Computed values

β-NaS in P63/mmc, +1% uniaxial strain along [0001], other dimensions held
functional: PBE
remark: doubtful
mean clamped-ion dielectric constant: 4.038
orientationally averaged refractive index in the long-wavelength limit: 2.009

Cr₂O₃ in R-3c, +1.5% axial strain in the [11-20] direction
functional: PBEsol
magnetization M: 0.0 Bohr magnetons per atom

Al₄P₃As in Pm
functional: HSE06@PBE
theoretical E_gap: 2.1 eV

MgZn₂O₃ in P3m1, pressurized to 6 GPa
functional: rigid-ion Morse (force field)
cell volume per atom: 11 Å^3/atom

Mn2SiO5 in Cmc21
functional: PBE+U
max. atomic spin moment m_s: 4.010 Bohr magnetons

Ge₃Si₇ in Imm2, (001) plane strained biaxially by +3%
functional: rVV10
remark: doubtful: the gap is so narrow that the bands may be crossed or inverted
theoretical direct band gap: 0.537 eV

Ga₂S₂Te in I4/mmm, at the lattice parameters of In₂S₂Te
functional: PBEsol
density of states within about 0.2 eV of the Fermi energy: 0.923 states/eV per atom

AlCl₃ in C2/m, (001) plane strained biaxially by -1%
functional: PBE+D3(BJ)
cell volume per atom: 22 Å^3/atom
measured: unstrained AlCl3 (C2/m): volume 22.09 Å³/atom (diffraction)

ε-Ti₂N
functional: PBEsol
crystallographic density D_x: 5.028 g cm⁻³
average distance from each atom to its closest neighbor: 2.061 Å
a-axis length: 4.909 Å
lattice parameter c: 3.007 Å
average distance from the Ti site to its 3 nearest neighbors: 2.061 Å
measured: density 4.913 g/cm³ (X-ray density), a = 4.945, c = 3.034 Å (diffraction)

HfTa₂W₂C₅ in Imm2, +2.4% axial strain in the [010] direction
functional: r2SCAN
cell volume per atom: 11 Å^3/atom

Cd4Si3GeN8 in P1, on the lattice of Zn4Si3GeN8
functional: r2SCAN
m_h* (harmonic average over directions): 1.023 m0

1T-TiSe2 in P-3m1
functional: r2SCAN+rVV10
cell volume per atom: 22 Å^3/atom
measured: volume 21.80 Å³/atom (diffraction)

Bi₄S₃Te₃, free-standing 2D crystal, uniaxial ΔL/L_0 = +1% along the in-plane direction orthogonal to a shortest lattice vector
functional: PBEsol
strain-induced change in total energy: 0.382 meV per atom
2D uniaxial stress σ (positive in tension): 0.542 N/m

SnGe₃Se₄ in R3m
functional: vdW-DF-cx
cell volume per atom: 25 Å^3/atom

SrAlSn in P6₃/mmc, at the lattice parameters of SrGaSn
functional: PBEsol
remark: without LO-TO splitting
highest optical phonon frequency at Γ: 298 cm^-1

CoAgSi₂ in Pmc2₁, -3% biaxial (100) strain at constant perpendicular cell length
functional: r2SCAN
density of states within about 0.2 eV of the Fermi energy: 0.315 states/eV per atom